First-principles data

compound  space group  case  theory  calculated minimum direct band gap [eV]  expt.
Ba2BiTaO6  R-3  -3% biaxial strain in the (0001) plane, other dimensions held  HSE06@PBE  3.681  Ba2BiTaO6 (R-3): band gap 3.2 eV (film, 40 nm, optical absorption)